Simulation summary

Q: What does SCAN give for LiRhF4 in Cmmm (+2.4% uniaxial strain along [010], other dimensions held)?
A: The theoretical minimum vertical band gap is 2.183 eV.

Q: What does DFT-PBEsol give for HfZr2C3 in P3m1?
A: The theoretical minimum vertical band gap is 0.405 eV.

Task: estimate the HISS result for HgZn2SeTe2 in Imm2 (-0.5% uniaxial deformation along [010]).
Answer: theoretical minimum vertical band gap 1.465 eV, ΔE vs. the undeformed cell 0.147 meV/atom and axial stress under uniaxial loading (tensile positive) -0.331 GPa

Q: What does DFT-r2SCAN give for ZnPbF6 in R-3 (+2% uniaxial strain along [1-100])?
A: The theoretical minimum vertical band gap is 2.534 eV.

Experiment gives WSe2 (P63/mmc) a smallest direct gap of 1.69 eV (as the energy of the A exciton, extrapolated to 0 K, by reflectance contrast spectroscopy, on a flake 20 nm thick).
Q: What does rev-vdW-DF2 give for 2H-tungsten diselenide in P63/mmc (-3% uniaxial deformation along [0001])?
A: The theoretical minimum vertical band gap is 1.456 eV.

Task: estimate the evGW@r²SCAN result for the indium gallium aluminum antimonide InGa2AlSb4 in P-42m (biaxially strained by +1% in the (001) plane).
Answer: theoretical minimum vertical band gap 0.762 eV

Task: estimate the PBEsol+SOC result for Ca4Po3S in Pm-3m.
Answer: theoretical minimum vertical band gap 0.717 eV

Q: What does DFT-HSE06 give for Ag2Ga2S3Te in C2 (biaxially strained by +1.5% in the (010) plane)?
A: The theoretical minimum vertical band gap is 1.877 eV, the ΔE vs. the undeformed cell is 2.088 meV/atom and the mean in-plane normal stress in the tension-positive convention is 0.929 GPa.

Task: estimate the DFT-HSE06 result for SrAg2PbCl6 in R-3 (-1.5% uniaxial strain along [1-100]).
Answer: theoretical minimum vertical band gap 4.862 eV, ΔE vs. the undeformed cell 0.388 meV/atom and axial stress under uniaxial loading (tensile positive) -0.279 GPa

Task: estimate the DFT-HSE06 result for Ca2Y2AgAuTe6 in Amm2.
Answer: theoretical minimum vertical band gap 1.497 eV

In experiments on BeO (P63mc), the band gap is 10.59 eV (ground-state structure, not zinc-blende; at Γ).
Q: What does DFT-r2SCAN give for B1 beryllium oxide?
A: The theoretical minimum vertical band gap is 9.694 eV.

Task: estimate the revPBE0 result for half-Heusler TiPdGe (+1.5% equibiaxial strain in (110), other strain components zero).
Answer: theoretical minimum vertical band gap 2.554 eV, ΔE vs. the undeformed cell 8.524 meV/atom and mean in-plane normal stress in the tension-positive convention 4.742 GPa

Task: estimate the r²SCANh result for Mg5S3SeTe in R3m.
Answer: theoretical minimum vertical band gap 2.424 eV

Q: What does DFT (LDA) give for Li2Ga2SSe3 in C2?
A: The theoretical minimum vertical band gap is 2.182 eV.

Task: estimate the DFT-HSE06 result for MgZn4Se3Te2 in R3m (biaxially strained by +1% in the (0001) plane).
Answer: theoretical minimum vertical band gap 1.568 eV, ΔE vs. the undeformed cell 1.638 meV/atom and mean in-plane normal stress in the tension-positive convention 0.987 GPa

Task: estimate the DFT (LDA) result for Pb3SnSe3Te in R3m.
Answer: theoretical minimum vertical band gap 0.243 eV

Task: estimate the HSE06+D3(BJ) result for In3Ga5Se5S3 in P3m1.
Answer: theoretical minimum vertical band gap 1.630 eV

Task: estimate the DSH result for AlBN2 in Cm.
Answer: theoretical minimum vertical band gap 5.521 eV

Task: estimate the HSE06+D3 result for Hg3Ga3Te2SeI3 in P31m.
Answer: theoretical minimum vertical band gap 1.537 eV

Q: What does DFT-HSE06 give for MgLuNO in Pmma?
A: The theoretical minimum vertical band gap is 2.462 eV, the directional harmonic mean hole mass ⟨1/m_h*⟩⁻¹ is 0.481 mₑ, the G_VRH is 58.93 GPa, the VRH Young's modulus is 154.5 GPa, the Poisson's ratio (Voigt–Reuss–Hill average) is 0.311 and the polycrystalline P-wave velocity is 5.551 km s⁻¹.

Q: What does DFT (LDA) give for alpha-rubidium azide in I4/mcm?
A: The theoretical minimum vertical band gap is 4.093 eV.

Task: estimate the DFT-HSE06 result for the cesium scandium indium bromide Cs2ScInBr6 in R-3.
Answer: theoretical minimum vertical band gap 3.323 eV

Task: estimate the DFT-HSE06 result for Cd5SSe4 in R3m.
Answer: theoretical minimum vertical band gap 1.521 eV and directional harmonic mean hole mass ⟨1/m_h*⟩⁻¹ 0.301 mₑ

Task: estimate the B1WC result for LiHfPtTl intermetallic in F-43m.
Answer: theoretical minimum vertical band gap 2.520 eV

Q: What does DD-RSH-CAM give for the cadmium zinc telluride CdZn4Te5 in P3m1 (biaxially strained by -1% in the (0001) plane)?
A: The theoretical minimum vertical band gap is 2.143 eV.

Q: What does DD-r²SCANH give for NS2O in P-1 (external pressure of 4 GPa)?
A: The theoretical minimum vertical band gap is 3.734 eV.

Q: What does LC-ωPBE give for GaB3Sb2As2 in Cm (+2% uniaxial strain along [010], other dimensions held)?
A: The theoretical minimum vertical band gap is 5.564 eV.

Q: What does ωB97X give for HgGaSbTe in R3m?
A: The theoretical minimum vertical band gap is 3.890 eV.

As measured, AlN (F-43m) has a smallest direct gap of 5.93 eV (film, spectroscopic ellipsometry).
Task: estimate the DFT-PBEsol result for AlN in Fm-3m (-3.6% biaxial strain in the (001) plane).
Answer: theoretical minimum vertical band gap 5.915 eV

Q: What does LMBJ give for CaSnO3 (calcium stannate) in Cmcm (-2% uniaxial deformation along [100])?
A: The theoretical minimum vertical band gap is 4.915 eV.

Q: What does vdW-DF3-opt2 give for Cd3ZnSeTe3 in Cm?
A: The theoretical minimum vertical band gap is 0.343 eV.

Experimentally, unstrained Ga2S3 (monoclinic, Cc) has a band gap of 3.05 eV (single crystal, 300 K, thermoreflectance).
Task: estimate the evGW0@r²SCAN result for Ga2S3 (gallium(III) sulfide) in Imm2 (biaxially strained by +0.5% in the (001) plane).
Answer: theoretical minimum vertical band gap 3.347 eV